Simulation summary

crystal, symmetry, case, functional, remark, result, observed
ZrTaGa4, P6/mmm, -, LDA, doubtful: it includes the strain energy of another functional's geometry, formation energy -0.22 eV/atom, -
Ba-Al-In compound Ba₃Al₂In₄, "C2/m, monoclinic", external pressure of 3 GPa, HSE06, -, computed band gap 0.00 eV, -
CoPd4Ni2Cu, P4mm, -, LDA, -, density of states within about 0.2 eV of the Fermi level 1.285 states/eV per atom; spin polarisation near the Fermi level -64.75 %; largest spin moment on one atom 1.864 μB, -
BAl₃Sb₂As₂, "Cmm2, orthorhombic", -, r²SCAN, -, volume 23.4 Å³/atom, -
Ba-Zn compound Ba₂Zn₃, "R3̄m, rhombohedral", -, PBEsol, -, density of states within about 0.2 eV of the Fermi level 1.098 states/eV per atom, -
copper tin antimonide CuSn₂Sb₃, "Cc, monoclinic", -, PBEsol, -, formation energy 0.06 eV/atom, -
gamma-TiAl, P4/mmm, +3% shear strain between [110] and [001], LDA (VWN), -, density of states within about 0.2 eV of the Fermi level 0.940 states/eV per atom; mean Fermi velocity 3.580 10⁵ m/s, -
TaNbAsBi, Cm, -, LAK, -, computed band gap 0.00 eV, -
Ca3SiO, Imma, -0.5% uniaxial strain along [010], HSE06, -, "computed smallest direct gap 0.576 eV; energy relative to the unstrained cell 0.234 meV/atom; uniaxial stress, positive in tension -0.623 GPa", "unstrained Ca3SiO (Imma): band gap 0.87 eV (powder, diffuse reflectance)"
In₃Al₄P₄As₃, "R3m, rhombohedral", external pressure of 6 GPa, r²SCAN, -, volume 22.1 Å³/atom, -
rubidium indium bismuth hydride RbInBiH, "P3m1, trigonal", with the lattice vectors of RbGaBiH, r²SCAN, -, shear modulus (Hill average) 15.66 GPa; Young's modulus (Hill average) 40.72 GPa; elastic constant C11 77.32 GPa; elastic constant C12 32.35 GPa; elastic constant C13 22.35 GPa, -
Sc-Pt-Cd compound ScPt₆Cd, "P4/mmm, tetragonal", with the lattice vectors of ScPt₆Zn, HSE06, -, density of states within about 0.2 eV of the Fermi level 0.620 states/eV per atom; shear modulus (Hill average) 91.73 GPa; Young's modulus (Hill average) 246.5 GPa; elastic constant C11 350.3 GPa; elastic constant C12 213.7 GPa; elastic constant C13 223.3 GPa, -